First-principles data

When zinc-blende Si0.5Ge0.5 is calculated with HSEsol, the calculated smallest direct gap is 2.456 eV.

We ran GGA-PBE on MgZnO2 (P3m1) (+2% biaxial strain in the (0001) plane) and found that its lattice constant a is 3.366 Å, its lattice constant c is 5.093 Å, its density is 4.044 g/cm³, its mean distance to the nearest neighbour is 2.011 Å, its shortest distance from Mg to its first shell of neighbours is 2.006 Å and its longest distance from Mg to its first shell of neighbours is 2.014 Å.

When monoclinic Nb6C5 (C2/m) is calculated with GGA-PBE, the density is 7.650 g/cm³, the mean distance to the nearest neighbour is 2.145 Å, the lattice constant a is 5.486 Å, the lattice constant b is 9.481 Å, the lattice constant c is 5.472 Å and the β of the conventional cell is 109.6 °. In the lab, it shows a = 5.447, b = 9.435, c = 5.447 Å (diffraction, on the paper's own axes).

When TlGaSSe (P4/mmm) is calculated with PET-OMat-S (machine-learned potential), the formation energy is -0.2 eV per atom.

When BeHg2 (Amm2) is calculated with GGA-PBE, the volume is 22 Å³ per atom.

When In3GaO6 (R-3) (R-3 order with 12% unlike pairs) is calculated with PBE+D3(BJ) (remark: doubtful: it includes the strain energy of another functional's geometry), the energy relative to the R3 order is 8.754 meV/atom.

When SrSnO2 (P4mm) is calculated with rev-vdW-DF2, the density is 5.842 g/cm³, the mean distance to the nearest neighbour is 2.289 Å, the lattice constant a is 4.189 Å, the lattice constant c is 3.860 Å and the mean distance from the Sr site to its 4 nearest neighbours is 2.494 Å.

We ran r²SCAN on TiSiC2 (P3m1) (P3m1-ordered, unlike-pair fraction 25%) (remark: doubtful: it includes the strain energy of another functional's geometry) and found that its energy relative to the P63mc order is -33.45 meV/atom.

We ran GGA-PBEsol on Ni2SO (P4/mmm) (remark: doubtful) and found that its density is 6.399 g/cm³, its mean distance to the nearest neighbour is 2.186 Å, its lattice constant a is 3.133 Å, its lattice constant c is 4.373 Å and its mean distance from the Ni site to its 6 nearest neighbours is 2.206 Å.

When a 2D sheet of PtSe2 is calculated with MS2 (remark: without LO-TO splitting), the highest zone-center phonon is 237 cm⁻¹.

When ordered Cd0.25Mg0.75Te (Cm) is calculated with GGA-PBEsol, the formation energy is -0.7 eV per atom.

We ran PBE+D4 on Sb2OSe2 (P4/nmm) and found that its formation energy is -0.5 eV per atom.